formula	symmetry	case	method	remark	result	lab value
Cs2YAsSe	P-6m2	+1% biaxial strain in the (0001) plane	PBE0	doubtful: the step to a band edge, which was taken from another method's bands, may not hold here	theoretical band gap E_g 1.2 eV	-
AlBNP	P-6m2	at 4 GPa	PBEsol+D3(BJ)	-	theoretical minimum direct band gap 0.533 eV	-
ferroelectric LiTaO3	R3c	+0.5% uniaxial strain along [11-20]	PBEsol	-	cell volume per atom 11 A^3/atom	unstrained LiTaO3 (R3c): volume 10.56 Å³/atom (diffraction)
BaPbSn2O6	I-42m	-1.5% biaxial strain in the (001) plane	PBE	-	ε_zz (z normal to the (001) plane) 1.287 %	-
GdScF6	P-3m1	-	PBE	-	formation enthalpy -3.9 eV atom⁻¹	-
InAgBrI	P3m1	-	PBE+D3(BJ)	-	mass density 4.417 g/cm^3; mean nearest-neighbor separation 2.913 Å; a 4.621 Å; unit-cell edge length c 26.19 Å; average of the 7 shortest interatomic distances from the In site 3.823 Å	-
Nb4CN3	Cmmm	-	SevenNet-0 (machine-learned potential)	-	formation enthalpy -0.9 eV atom⁻¹	-
wurtzite ZnSe	P63mc	-	PBE+D3(BJ)	-	VRH shear modulus G 26.54 GPa; Young's modulus E in the Hill approximation 69.81 GPa; elastic stiffness coefficient c11 100.5 GPa; elastic stiffness coefficient c12 49.11 GPa; elastic stiffness coefficient c13 36.82 GPa	ZnSe (F-43m): shear modulus 29.1 GPa, Young's modulus 70.9 GPa
YGaSc2In2N6	C2	at a pressure of 2 GPa	GLLB-SC	-	theoretical band gap E_g 2.8 eV	-
Er2Mn3As4	P21/c	-	PBE	-	cell volume per atom 18 A^3/atom	-
Cd2PCl	R3m	-	PET-OMat-S (machine-learned potential)	-	B_0 24 GPa	-
ordered W0.5Mo0.5SSe	P3m1	at a pressure of 1 GPa	GFN1-xTB (tight binding)	-	cell volume per atom 18 A^3/atom	-
ordered PbS0.25Se0.25Te0.5	C2/m	-	PET-OMAD-S (machine-learned potential)	-	VRH shear modulus G 25.31 GPa; Young's modulus E in the Hill approximation 64.31 GPa; ν (Hill average) 0.270; polycrystalline longitudinal sound velocity 3.125 km s⁻¹; speed of sound (shear waves, polycrystal) 1.753 km s⁻¹; Debye temperature from elastic constants 186.7 K	-
ordered KCaCl2.5Br0.5	Cmmm	-	PBEsol	doubtful	hole effective mass m_h* harmonically averaged over directions 1.570 m₀	-
Si3GeTa2	F222	-	r2SCAN	-	mass density 8.795 g/cm^3; mean nearest-neighbor separation 2.528 Å; a 3.140 Å; lattice constant b 4.892 Å; unit-cell edge length c 25.51 Å; average of the 6 shortest interatomic distances from the Ta site 2.734 Å	-
Hg2PCl	P3m1	-	PBEsol	-	cell volume per atom 28 A^3/atom	-
CaGaSiH	P3m1	-	r2SCAN	without LO-TO splitting	highest-frequency Γ mode without LO–TO splitting 1223 cm^-1	-
sphalerite-type CdSe	-	-	GW (G₀W₀@PBE)	-	theoretical minimum direct band gap 1.351 eV	band gap 1.7 eV (sphalerite, 300 K, direct)
cubic perovskite BaTiO3	-	under biaxial strain of -1.2% in the (111) plane	PET-OMat-S (machine-learned potential)	-	ΔE vs. the undeformed cell 4.301 meV/atom; mean in-plane stress σ_∥ (positive = tensile) -4.475 GPa	-
WSiC2	P3m1	-	PBE	-	average DOS within approximately ±0.4 eV of the Fermi level 0.333 states/eV per atom	-
Al6P4SbAs	Pm	-	PET-MAD-S 1.6+D3(BJ) (machine-learned potential)	without LO-TO splitting	highest-frequency Γ mode without LO–TO splitting 440 cm^-1	-
W6PtAg	Pm-3	-	PBEsol	-	cell volume per atom 16 A^3/atom	-
ordered WSe1.5Te0.5	P3m1	-	rev-vdW-DF2	-	a 3.359 Å; unit-cell edge length c 13.35 Å; mass density 9.322 g/cm^3; mean nearest-neighbor separation 2.581 Å; shortest bond length from Te to its first coordination sphere 2.719 Å; largest Te–ligand distance in the first coordination shell 2.719 Å	-
ordered Ge0.25Sn0.75O	P4mm	-	rev-vdW-DF2	-	mass density 6.020 g/cm^3; mean nearest-neighbor separation 2.192 Å; a 3.788 Å; unit-cell edge length c 9.475 Å; average of the 4 shortest interatomic distances from the Ge site 2.127 Å	-